First-principles data

Q: What does PBE+D3(BJ) give for rhombohedral Bi₂Te₃ in #166?
A: The volume is 33 Å³/atom.
Experimentally, Bi2Te3 (R-3m) has a volume of 33.95 Å³/atom (diffraction).

Task: estimate the PBE result for tetragonal MoWN in #109.
Answer: volume 12 Å³/atom